First-principles data

| Compound | Symmetry | Case | measured | Method | Remark | Result |
|---|---|---|---|---|---|---|
| O₂Sc | C2/m, #12 | - | - | PET-OMat-S+D3(BJ) (machine-learned potential) | without LO-TO splitting | maximum zone-center phonon frequency (no LO-TO splitting) 925 cm⁻¹ |
| MgSeSrTe | R3m, #160 | - | - | PBEsol | - | K0 47 GPa |
| AlAsGa₃Sb₃ | Pmm2, #25 | +2.4% biaxial strain in the (100) plane | - | PBEsol | - | volume per atom 28.0 Å^3/atom |
| AgGaSe2 | P-4m2 | - | AgGaSe2 (I-42d): thermal conductivity = 1.1 W/(m K) (single crystal, in the basal plane), thermal conductivity = 1 W/(m K) (single crystal, along c); AgGaSe2 (chalcopyrite, I-42d): thermal conductivity = 0.011 W/(cm K) (single crystal) | r2SCAN | - | lowest zone-center optical phonon frequency (negative if imaginary) 42.25 cm⁻¹; lattice thermal conductivity (κxx + κyy + κzz)/3 at room temperature 1.599 W/(m K); phonon thermal conductivity κph in the plane normal to c at room temperature 1.892 W/(m K); lattice contribution to the c-axis thermal conductivity at room temperature 1.013 W/(m K); average κL at room temperature (isotopically pure) 1.609 W/(m K) |
| AuZn₄Zr | P6/mmm, #191 | +1.6% biaxial strain in the (11-20) plane, other dimensions held | - | PBEsol | - | lowest zone-center optical phonon frequency (negative if imaginary) 65.13 cm⁻¹ |
| AuSn₂ | R3̄m, #166 | +1.5% shear strain between [11-20] and [0001] | - | optB88-vdW | - | electronic density of states near the Fermi level (within about 0.2 eV) 0.535 states/eV per atom; average Fermi velocity 9.030 10⁵ m/s; energy relative to the unstrained structure -0.029 meV per atom; shear stress τ 0.063 GPa |
| PbSeTe₂Zn₂ | Cm, #8 | on the lattice of PbCd2SeTe2 | - | r2SCAN | - | lowest zone-center optical phonon frequency (negative if imaginary) 39.44 cm⁻¹; average high-frequency dielectric constant 7.818; n_avg (long-wavelength limit, mean over directions) 2.796 |
| AlCd₂NaS₄ | I4̄2m, #121 | - | - | vdW-DF3-opt2 | - | K0 49 GPa |
| alpha-Si3N4 | P31c | +4.5% shear strain between [0001] and [11-20] | unstrained Si3N4 (P31c): optical gap = 5.6 eV (powder, diffuse reflectance edge) | CAM-B3LYP | - | theoretical lowest direct bandgap 9.445 eV |
| LiNa₇O₄ | Imm2, #44 | - | - | r2SCAN | - | theoretical E_gap 1.64 eV |
| BeAg2GeO4 | I-4 | - | - | HSE06 | - | CBM effective mass 0.34 m₀ |
| As₂CoO₆ | P3̄1m, #162 | - | - | TPSSh | not the ground state | net magnetization 0.33 μB/atom |
| Rb2NaAgTiSe4 | C222 | at 8 GPa | - | r2SCAN | without LO-TO splitting | maximum zone-center phonon frequency (no LO-TO splitting) 378 cm⁻¹ |
| CH5NO2 | Pc | at 3 GPa | - | PET-MAD-S 1.6+D3(BJ) (machine-learned potential) | - | volume per atom 7.4 Å^3/atom |
| CsAgAu2Se2 | C2/m | - | - | HLE16 | - | CBM effective mass 0.95 m₀ |
| epsilon-NTi₂ | - | - | volume = 12.37 Å³/atom (diffraction) | r²SCAN-L | - | volume per atom 12.3 Å^3/atom |